## ZnTe [F-43m], +0.75% biaxial strain in the (001) plane
DFT-PBE results
volume: 29.7 Å³/atom
observed: unstrained ZnTe (F-43m): volume = 28.08 Å³/atom (diffraction)